Simulation summary

[PW91] tetragonal HfZr₂CN₂ in I4mm: average volume per atom = 12.4 Å³/atom
[GFN1-xTB (tight binding)] zinc-blende GaP in F-43m: bulk modulus = 69 GPa; vs observed: bulk modulus = 88.7 GPa
[PBEsol] monoclinic InGaAs₂ in Cm, +0.8% [010] uniaxial strain: E(ε) − E(0) = 0.370 meV atom⁻¹, axial stress under uniaxial loading (tensile positive) = 0.638 GPa
[PBEsol] tetragonal Cu₃O₄ in I4₁/amd (remark: doubtful): c-axis length = 9.264 Å
[LDA] trigonal MoVS₄ in P3̄m1 (remark: doubtful: it includes the strain energy of another functional's geometry): ΔEf = -1.18 eV atom⁻¹
[PBE] rhombohedral Mg₂AlNbO₆ in R3, R3 ordering, 54% unlike pairs: energy relative to the R3 ordering with 46% unlike pairs = 11.13 meV atom⁻¹
[PBE] monoclinic Sc₃In₂N₅ in C2/m, -0.75% [001] uniaxial strain: E(ε) − E(0) = 0.773 meV atom⁻¹, axial stress under uniaxial loading (tensile positive) = -2.505 GPa
[PBE] Mg3CdF8 in Amm2: average volume per atom = 12.7 Å³/atom
[PBE] zeta-FeZn₁₃, (001) in-plane biaxial strain of +1.6%: DOS within ~0.4 eV of EF = 0.281 states/eV per atom
[MACE-MPA-0 (machine-learned potential)] B1 gallium arsenide, with the lattice vectors of AlAs: bulk modulus = 97 GPa; vs observed: unstrained GaAs (F-43m): bulk modulus = 75.5 GPa (300 K, adiabatic)
[r2SCAN] trigonal Cd₂SbCl in P3m1: DOS within ~0.2 eV of EF = 0.182 states/eV per atom, mean carrier speed at the Fermi energy = 4.054 10⁵ m/s
[PBEsol] CsPbI₂Br perovskite in P4/mmm: average volume per atom = 46.1 Å³/atom; vs observed: CsPbI2Br (P21/m): volume = 48.16 Å³/atom (295 K, diffraction)
[PBE] hexagonal ScInO₃ in P6₃/mmc: cell parameter a = 3.460 Å, c-axis length = 12.71 Å, D_calc = 5.238 g/cm³, avg. NN distance rNN = 2.102 Å
[LDA] orthorhombic Sc₃B₅N₈ in Pmm2: calculated Eg^dir = 0.427 eV
[PET-OMat-S (machine-learned potential)] orthorhombic SrCaAsI in Pmm2: average volume per atom = 45.5 Å³/atom
[PBEsol] rhombohedral RbLuO₂ in R3̄m: calculated band-gap energy = 3.18 eV